Simulation summary

[r2SCANh] layered LiCoO2 (space group R-3m): length of lattice vector a = 2.796 Å, cell length c = 13.951 Å; vs lab value: a = 2.816, c = 14.05 Å (layered α-NaFeO2 type (HT), powder, hydrothermally synthesised, XRD)
[HSE06+D3] Rb2In2(Te4O10)(TeO3)2 (space group P-1, no. 2): length of lattice vector a = 5.736 Å, lattice parameter b = 7.518 Å, cell length c = 11.052 Å, interaxial angle alpha = 79.42 °, lattice angle β = 89.42 °, unit cell angle ∠(a, b) = 70.23 °
[rVV10] Sr-åkermanite (Sr2MgSi2O7): E_f = -3.15 eV per atom; vs lab value: formation enthalpy = -3.3309 eV/atom (298 K)
[rev-vdW-DF2] orthorhombic LuFeO3 (space group Pnma) (remark: in its own antiferromagnetic order): magnetic moment per atom = 0.00 μ_B/atom; vs lab value: saturation moment per atom = 0.0108 μB (orthoferrite, in a saturating field, weak ferromagnetic moment of canted antiferromagnet)
[PET-MAD (a learned potential that was trained on r2SCAN), at its own relaxed structure and not DFT's] L12 LuPt3 (space group Pm-3m, no. 221): average volume per atom = 16.7 A^3/atom; vs lab value: volume = 16.33 Å³/atom (diffraction)
[r2SCANh] Sr2SnSe5 (space group P21212): calculated direct gap Eg^dir = 1.97 eV
[BLYP] orthorhombic LaScO3: average volume per atom = 14.0 A^3/atom; vs lab value: volume = 13.31 Å³/atom (diffraction)
[r2SCAN+rVV10] GdFeO3-type YTiO3: single-crystal elastic constant C33 = 300 GPa, single-crystal elastic constant C44 = 77.5 GPa, single-crystal elastic constant C66 = 102 GPa
[r2SCAN meta-GGA] strontium boride SrB6 (space group Pm-3m, no. 221): cohesive energy (Ec) = 6.07 eV per atom
[r2SCAN+D4] Li2GeO3 (space group Cmc2_1, no. 36): single-crystal elastic constant C33 = 143 GPa, single-crystal elastic constant C44 = 56.4 GPa, single-crystal elastic constant C66 = 38.1 GPa
[TASK] rock-salt VO, on the r2SCAN+U structure: calculated bandgap energy = 1.45 eV
[LC-ωPBE] rubidium lead bromide RbPb2Br5 (space group I4/mcm, no. 140), on the r2SCAN+rVV10 structure: calculated direct gap Eg^dir = 8.59 eV; vs lab value: optical gap = 3.51 eV (tetragonal layered, powder, optical absorption spectroscopy)